First-principles data

formula  space group  case  theory  calculated E_g (direct) [eV]  measured
MgZn2O3  Cmc21  -  LAK  2.490  MgZn2O3 (alloy, P63mc): band gap 3.99 eV (film, optical transmission)
SnZnSSe  -  two-dimensional (2D) nanosheet  HSE06  1.168  -
Zr3Si3N8  C2  -  PBEsol  1.534  -
phosphorus pentaselenide  Fdd2  -  HSE06  1.323  -